DFT results

With DFT-PBEsol, we obtain for rock-salt NaCl (Fm-3m) a unit-cell edge length a of 5.611 angstrom, a density of 2.198 g/cm³, an average nearest-neighbor distance of 2.805 angstrom and a mean nearest-neighbour (NN) distance of chlorine for a coordination number of 6 of 2.805 angstrom. As measured, NaCl (Fm-3m) has a = 5.63 Å (NaCl type, 298 K) and a density of 2.17 g/cm³ (halite, from specific gravity).

With DFT-PBEsol, we obtain for c-BAs (+1.6% biaxial strain parallel to (111)) a unit-cell edge length a of 4.814 angstrom, a density of 5.106 g/cm³, an average nearest-neighbor distance of 2.067 angstrom, a shortest As–neighbor distance in the first coordination shell of 2.067 angstrom, a maximum first-shell bond length around arsenic of 2.090 angstrom and a strain perpendicular to the (111) plane of -0.365 %. Experimentally, unstrained BAs (F-43m) has a density of 5.22 g/cm³. Experimentally, unstrained BAs (zincblende, F-43m) has a = 4.776 Å (298 K).

With DFT (r2SCAN), we obtain for Si2GeSn (Fmm2, orthorhombic) (-0.5% uniaxial deformation along [010]) a unit-cell edge length a of 4.053 angstrom, a length of lattice vector b of 9.658 angstrom, a lattice parameter c of 10.35 angstrom, a density of 4.057 g/cm³, an average nearest-neighbor distance of 2.446 angstrom and a shortest Si–neighbor distance in the first coordination shell of 2.386 angstrom.

With DFT-PBEsol, we obtain for body-centered cubic Nb a unit-cell edge length a of 3.267 angstrom, a density of 8.850 g/cm³, an average nearest-neighbor distance of 2.829 angstrom and a mean nearest-neighbour (NN) distance of niobium for a coordination number of 8 of 2.829 angstrom. As measured, Nb (Im-3m) has a = 3.3 Å (293 K, X-ray diffraction) and a density of 8.57 g/cm³ (at STP).

With DFT-PBEsol, we obtain for MgCdS2 (P-4m2, tetragonal) (+2% biaxial strain parallel to (001)) a unit-cell edge length a of 4.154 angstrom, a lattice parameter c of 5.514 angstrom, a density of 3.504 g/cm³, an average nearest-neighbor distance of 2.474 angstrom, a shortest S–neighbor distance in the first coordination shell of 2.455 angstrom and a maximum first-shell bond length around sulfur of 2.532 angstrom.

With DFT-PBEsol, we obtain for zinc-blende CdS (F-43m, cubic) (0.5 GPa) a unit-cell edge length a of 5.802 angstrom, a density of 4.913 g/cm³, an average nearest-neighbor distance of 2.512 angstrom, a shortest S–neighbor distance in the first coordination shell of 2.512 angstrom, a maximum first-shell bond length around sulfur of 2.512 angstrom and a volumetric strain of -0.769 %. When CdS (cubic, F-43m) at ambient pressure is measured, a = 5.832 Å (300 K). When CdS (sphalerite, F-43m) at ambient pressure is measured, the density is 4.826 g/cm³.

With DFT-PBEsol, we obtain for cubic diamond (C) (16 GPa) a unit-cell edge length a of 3.514 angstrom, a density of 3.676 g/cm³, an average nearest-neighbor distance of 1.522 angstrom, a shortest C–neighbor distance in the first coordination shell of 1.522 angstrom, a maximum first-shell bond length around carbon of 1.522 angstrom and a volumetric strain of -3.293 %. As measured, C (diamond, Fd-3m) at ambient pressure has a = 3.56 Å (298 K) and a density of 3.51 g/cm³ (298 K, type I).

Calculations on CaCu5-type YCu5 with DFT-PBEsol yield a unit-cell edge length a of 4.965 angstrom, a lattice parameter c of 4.013 angstrom, a density of 7.883 g/cm³ and an average nearest-neighbor distance of 2.533 angstrom. Measurements on it find a = 5.005, c = 4.097 Å (diffraction).

Calculations on Hf2ZrCN2 (P-3m1, trigonal) with DFT-PBEsol yield a unit-cell edge length a of 3.223 angstrom, a lattice parameter c of 7.888 angstrom, a density of 11.43 g/cm³ and an average nearest-neighbor distance of 2.275 angstrom.

Calculations on TaWMoRu (F-43m, cubic) with DFT-PBEsol yield a unit-cell edge length a of 6.273 angstrom, a density of 15.12 g/cm³ and an average nearest-neighbor distance of 2.716 angstrom.

Calculations on LiCu2Si (Fm-3m) with DFT-PBEsol yield a unit-cell edge length a of 5.687 angstrom, a density of 5.854 g/cm³ and an average nearest-neighbor distance of 2.463 angstrom. Measurements on it find a = 5.776 Å (diffraction).

Calculations on delafossite ScCuO2 (R-3m, rhombohedral) (+1% biaxial strain parallel to (10-10)) with DFT-PBEsol yield a unit-cell edge length a of 3.195 angstrom, a lattice parameter c of 17.15 angstrom, a density of 4.573 g/cm³, an average nearest-neighbor distance of 1.901 angstrom, a shortest Cu–neighbor distance in the first coordination shell of 1.831 angstrom and a maximum first-shell bond length around copper of 1.831 angstrom. When unstrained ScCuO2 (3-layer polytype, R-3m) is measured, a = 3.22, c = 17.1 Å (powder).